- Fe<sub>3</sub>Co<sub>2</sub> (I4/mmm, tetragonal), +1.5% biaxial strain in the (001) plane: PBE total magnetic moment per atom 2.31 μB/atom
- In<sub>3</sub>GaAlSb<sub>5</sub> (Cm, monoclinic): PET-MAD-S 1.6+D3(BJ) (machine-learned potential) average volume per atom 32.0 Å^3/atom
- Zn<sub>4</sub>TeSe<sub>3</sub> (P-43m, cubic): PBE single-crystal elastic constant C44 34.36 GPa, VRH Poisson's ratio 0.290, polycrystalline longitudinal sound velocity 4.104 km/s, isotropic aggregate V<sub>S</sub> 2.230 km/s, Debye temperature derived from elastic moduli 253.2 K
- SrAl2Te4 (I422): rev-vdW-DF2 (remark: without LO-TO splitting) ω<sub>max</sub>(Γ) 344 cm^-1
- Co<sub>2</sub>Ni<sub>2</sub>GeSi<sub>3</sub> (Pm, monoclinic): MACE-MPA-0 (machine-learned potential) average volume per atom 12.2 Å^3/atom
- Ta<sub>2</sub>Re<sub>2</sub>S<sub>7</sub>Se (P3m1, trigonal): PBE+D3(BJ) formation enthalpy -0.76 eV/atom
- ZnCr2Se4 (Fd-3m): LDA total magnetic moment per atom 0.85 μB/atom; vs expt.: saturation moment per atom 0.8571 μB (spinel, 2 K, magnetisation)
- HT-clinoenstatite MgSiO<sub>3</sub>: LAK CBM effective mass 0.43 m_0